Q: What does PBE+D3(BJ) give for trigonal MoS2Se2W (P3m1) (-1% uniaxial strain along [11-20])?
A: The calculated direct band gap is 1.496 eV.
Experiment gives MoS2Se2W (alloy, P63/mmc) an optical gap of 1.74 eV (nanostructure, UV-Vis absorbance).

Q: What does GW (G0W0@PBE) give for trigonal Ga2In2SSe3 (P3m1)?
A: The calculated direct band gap is 1.254 eV.

Task: estimate the r2SCAN result for rutile F2Ni (P4_2/mnm) (-1.6% biaxial strain in the (001) plane) (remark: doubtful).
Answer: calculated direct band gap 3.085 eV
As measured, unstrained F2Ni (P42/mnm) has a band gap of 9.0 eV.

Task: estimate the TPSS result for trigonal O8Si3Zr (P3).
Answer: calculated direct band gap 5.537 eV

Task: estimate the PBE+D3 result for monoclinic CaCl4Mg (C2/m) (-1% uniaxial strain along [010]).
Answer: calculated direct band gap 4.678 eV

Q: What does HSE06@PBE give for Ga4SeS3 (Pm)?
A: The calculated direct band gap is 2.791 eV.

Task: estimate the HSE06@PBE result for tetragonal GeSi (I-4m2) (+1% uniaxial strain along [110]).
Answer: calculated direct band gap 1.075 eV

Q: What does HSE06 give for trigonal O2Ti (P3_221) (-1.6% uniaxial strain along [1-100])?
A: The calculated direct band gap is 5.144 eV.
Experimentally, unstrained O2Ti (anatase, I41/amd) has a smallest direct gap of 3.5 eV.

Q: What does HSE06@PBE give for ZrHfSiO6 (P2) (at 1.5 GPa)?
A: The calculated direct band gap is 6.497 eV.

Task: estimate the optB88-vdW result for WMo3Se8 (Imm2).
Answer: calculated direct band gap 1.183 eV

Task: estimate the PBE result for rhombohedral GePb4SeTe4 (R3m) (+1.6% biaxial strain in the (0001) plane).
Answer: calculated direct band gap 0.407 eV

Q: What does HSE06 give for a 2D form of S4SeTe3Ti4?
A: The calculated direct band gap is 0.151 eV.

Task: estimate the HSE06 result for Mg5ZnO6 (Amm2).
Answer: calculated direct band gap 4.683 eV

Task: estimate the AM05 result for orthorhombic O8Si3Sn (Cmmm).
Answer: calculated direct band gap 3.515 eV

Task: estimate the GW (G0W0@LDA) result for SnGeO4 (Cmmm).
Answer: calculated direct band gap 2.344 eV

Q: What does HSE06@PBE give for tetragonal Au2BaSe4 (I4_1/a)?
A: The calculated direct band gap is 0.988 eV.